{"formula": "indium aluminum telluride In2AlTe4", "sg": "I-42m", "xc": "PBEsol", "lattice parameter a [Å]": 6.941, "c [Å]": 9.846, "calculated density [g/cm³]": 5.370, "mean NN distance [Å]": 2.704, "shortest nearest-neighbor distance [Å]": 2.631}
{"formula": "ZnCd5Se5Te", "sg": "P3", "xc": "r2SCAN", "computed largest energy gap near the Fermi level [eV]": 1.059, "computed HOMO-LUMO energy gap ΔE_HL [eV]": 1.059}
{"formula": "Fe6Pt3PdNi2 intermetallic", "sg": "P4/mmm", "case": "point defect Cr(Fe) (site 1 of 3), 8.33% Cr substitution", "xc": "PBEsol", "remark": "doubtful", "lattice parameter a [Å]": 2.634, "c [Å]": 21.74, "mean dopant-site bond length (CN = 12) [Å]": 2.590, "relative change in volume per atom [%]": 0.025}
{"formula": "scandium molybdenum boride ScMoB2", "sg": "Amm2", "case": "(010) face, film 8.1 angstroms in thickness", "xc": "rev-vdW-DF2", "remark": "doubtful: it includes the strain energy of another functional's geometry", "E_surf [J/m²]": 3.4}
{"formula": "CrAl intermetallic", "sg": "P4/nmm", "case": "point defect V(Al)⁰, 32-atom simulation cell", "xc": "LDA", "density of electronic states g(E) within roughly 0.4 eV on either side of the Fermi level [states/eV per atom]": 0.706}
{"formula": "Ba6IrPt intermetallic", "sg": "R-3", "xc": "PET-OMat-S (machine-learned potential)", "bulk modulus B_0 [GPa]": 18}
{"formula": "SrPtAl6 intermetallic", "sg": "P4/mmm", "xc": "LDA", "density of electronic states g(E) within roughly 0.4 eV on either side of the Fermi level [states/eV per atom]": 0.300}
{"formula": "hafnium titanium carbide HfTi5C3", "sg": "C2/m", "case": "point defect Mo(Hf), 1 in every 4 substituted", "xc": "OFR2", "remark": "doubtful: it includes the strain energy of another functional's geometry", "energy of substitution [eV]": 0.2}
{"formula": "barium chromium oxide BaCrO4", "sg": "I41/amd", "xc": "r2SCAN", "E_form [eV atom⁻¹]": -2.5, "expt.": "BaCrO4 (Pnma): formation enthalpy -1446 kJ/mol"}
{"formula": "α-V2Zn3O8", "case": "point defect Re(V), 1 in every 4 substituted", "xc": "r2SCAN", "remark": "doubtful", "largest local magnetic moment (spin contribution) [μB]": 0.874}
{"formula": "Cd4ZnS4Te", "sg": "Imm2", "case": "neutral S vacancy (site 4 of 4), 30-atom cell, from the pure elements", "xc": "PBEsol", "E_f [eV]": 2.9}
{"formula": "Zn4Cd6Se2TeS7", "sg": "Pm", "xc": "PBEsol", "atomic volume [Å^3/atom]": 24}
{"formula": "ZnCdSeTe", "sg": "I212121", "case": "point defect V(Te)⁰ (site 2 of 2), 32-atom simulation cell", "xc": "HSE06", "average outward displacement of the defect's nearest neighbors [Å]": -0.218, "maximum displacement of a host atom from its unrelaxed position [Å]": 0.808}
{"formula": "indium manganese zirconium sulfide In2MnZr2S6", "sg": "C2/m", "case": "point defect Cu(i)⁰, 33-atom simulation cell, with respect to the elemental phases", "xc": "LDA", "remark": "not the ground state; doubtful: it includes the strain energy of another functional's geometry", "E_f [eV]": 0.7}
{"formula": "TaPt3 intermetallic", "sg": "Pmmn", "xc": "HSE06", "computed bandgap energy [eV]": 0.0}
{"formula": "hafnium germanide Hf5Ge3", "sg": "P63/mcm", "case": "point defect Sb(Ge), 1 in every 12 substituted", "xc": "PBEsol", "energy of substitution [eV]": 0.8}
{"formula": "ZrS2I2", "sg": "P-1", "case": "2D sheet, 3-layer stack", "xc": "HSE06+D3", "E_vac − E_CBM [eV]": 4.4}
{"formula": "Lu2O2Se", "sg": "P63/mmc", "case": "(11-20) surface, 7.4 Å film", "xc": "vdW-DF-cx", "computed smallest valence-to-conduction band gap at the same k-point [eV]": 2.177}
{"formula": "(100) ordered Ga0.6Al0.4As surface", "sg": "I-4m2", "case": "film 4.0 angstroms in thickness", "xc": "LDA", "computed smallest valence-to-conduction band gap at the same k-point [eV]": 1.803, "expt.": "Ga0.6Al0.4As (alloy, F-43m): band gap 1.92 eV (film, 296 K, band-edge photoluminescence peak energy, composition by AES)"}
{"formula": "calcium copper oxide Ca2CuO3", "sg": "Immm", "case": "point defect La(Ca), 1 in every 10 substituted", "xc": "PBEsol", "density of electronic states g(E) within roughly 0.4 eV on either side of the Fermi level [states/eV per atom]": 0.174}
{"formula": "titanium tin platinum sulfide TiSn2PtS8", "sg": "P-3m1", "case": "point defect In(Sn), 1 in every 6 substituted", "xc": "r2SCAN+D3(BJ)", "energy of substitution [eV]": 0.5}
{"formula": "scandium hafnium titanium oxide Sc4HfTiO10", "sg": "Cm", "case": "point defect Cd(Sc) (site 1 of 4), 1 in every 12 substituted", "xc": "N12", "remark": "doubtful: it includes the strain energy of another functional's geometry", "energy of substitution [eV]": 8.4}
{"formula": "zirconium tungsten chromium nitride ZrW2Cr3N6", "sg": "P312", "xc": "PBEsol", "density of electronic states g(E) within roughly 0.4 eV on either side of the Fermi level [states/eV per atom]": 0.567, "spin polarization around the Fermi energy [%]": 9.98, "largest local magnetic moment (spin contribution) [μB]": 1.134}
{"formula": "Cu4C4N4Se3S", "sg": "R3m", "xc": "HSE06", "computed bandgap energy [eV]": 3.2}
{"formula": "IrO2", "sg": "P42/mnm", "case": "neutral O vacancy, 24-atom cell", "xc": "r2SCAN", "average outward displacement of the defect's nearest neighbors [Å]": -0.133, "maximum displacement of a host atom from its unrelaxed position [Å]": 0.212}
{"formula": "(100) AlSiP3 surface", "sg": "Pnma", "case": "film 5.9 angstroms in thickness", "xc": "MACE-MPA-0 (machine-learned potential)", "remark": "doubtful: the cells may differ in a second way, such as a distortion that only some of them made, so their differences needn't come from the stated change", "E_surf [J/m²]": 0.4}
{"formula": "Ta3Ni2 intermetallic", "sg": "I4/mmm", "case": "(110) face, film 6.7 angstroms in thickness", "xc": "EAM (force field)", "E_surf [J/m²]": 1.9}
{"formula": "GaIn7P7Sb", "sg": "Cm", "case": "point defect V(In)⁰ (site 5 of 7), 32-atom simulation cell, with respect to the elemental phases", "xc": "r2SCAN+rVV10", "E_f [eV]": 4.1}
{"formula": "KAsSe2", "sg": "Cc", "xc": "B1WC", "computed largest energy gap near the Fermi level [eV]": 2.396, "computed HOMO-LUMO energy gap ΔE_HL [eV]": 2.396}
{"formula": "manganese palladium phosphide MnPdP", "sg": "P4/nmm", "case": "(100) face, film 9.1 angstroms in thickness", "xc": "PBEsol", "magnetic moment per atom [Bohr magnetons per atom]": 0.7}
{"formula": "zirconium molybdenum boride Zr2MoB6", "sg": "P6/mmm", "case": "point defect Ti(Zr), 1 in every 12 substituted", "xc": "MGGAC", "density of electronic states g(E) within roughly 0.4 eV on either side of the Fermi level [states/eV per atom]": 0.343, "largest local magnetic moment (spin contribution) [μB]": 0.000}
{"formula": "W2Pt4Ni3 intermetallic", "sg": "C2/m", "case": "(100) face, film 8.1 angstroms in thickness", "xc": "r2SCAN", "mean NN distance [Å]": 2.514, "slab thickness between the outermost nuclei [Å]": 6.646, "shortest nearest-neighbor distance [Å]": 2.473}